When fluorite-type SrCl2 in #225 (r2SCAN+rVV10 optimized structure) is calculated with GGA-PBEsol (remark: on the structure from r²SCAN+rVV10), the electronic permittivity is 2.99. In the lab, it shows an electronic permittivity of 2.86 (Lorentz-oscillator analysis of infrared reflectivity).

When monoclinic CdNa2Ge2Se6 in #9 is calculated with PBE0, the computed least direct gap is 3.13 eV.

We ran RPBE on Zn2Te3O8 in C2/c (remark: it relaxed far from the starting structure) and found that its electronic permittivity is 3.49.

We ran PET-OMat (a learned potential that was trained on PBE), at its own relaxed structure and not DFT's on alpha-Zn3P2 and found that its volume is 18.8 Å³/atom. Experiment gives it a volume of 18.59 Å³/atom (diffraction).

When skutterudite IrAs3 is calculated with optB88-vdW, the isotropic shear modulus is 83.3 GPa, the isotropic Young's modulus is 205 GPa, the isotropic Poisson's ratio is 0.231, the elastic constant C11 is 249 GPa, the elastic constant C12 is 66.1 GPa and the elastic constant C13 is 66.1 GPa.

When orthorhombic Fe2MgO4 in #74 is calculated with PET-OMat, Reuss's bound at 300 K, on a structure that the potential relaxed and DFT didn't, the bulk modulus is 148 GPa. As measured, Fe2MgO4 (alloy, Fd-3m) has a bulk modulus of 176.3 GPa (ultrasonics at 300 MPa).

We ran r2SCAN-L on α-BaZn2As2 in Pnma and found that its formation energy is -0.79 eV/atom.

We ran PBE+U on double perovskite Ba2MgWO6 in Fm-3m and found that its highest phonon at Γ with LO-TO splitting is 782 cm⁻¹.

When sapphire (Al2O3) is calculated with HSEsol, the isotropic shear modulus is 169 GPa, the isotropic Young's modulus is 419 GPa, the isotropic Poisson's ratio is 0.238, the elastic constant C11 is 513 GPa, the elastic constant C12 is 172 GPa and the elastic constant C13 is 129 GPa. Experimentally, it has a shear modulus of 145 GPa (ceramic, 99.8% alumina, sintered, not fully dense, sonic method), a Young's modulus of 380 GPa (α), a Poisson's ratio of 0.22 (α (corundum), 293 K), a C11 of 495 GPa (sapphire, 293 K), a C12 of 162.6 GPa (sapphire, single crystal) and a C13 of 116 GPa (corundum, 298 K).

We ran revPBE on A15 GaMo3 and found that its lattice constant a is 4.983 Å. Experiment gives GaMo3 (Pm-3n) a = 4.944 Å (A15).

When orthorhombic TaTlS3 in #62 is calculated with r2SCAN+D3, the volume is 23.0 Å³/atom. Experimentally, TaTlS3 (Pnma) has a volume of 22.97 Å³/atom (diffraction).

When PdH in Fm-3m is calculated with HSEsol, the formation energy is -0.20 eV/atom.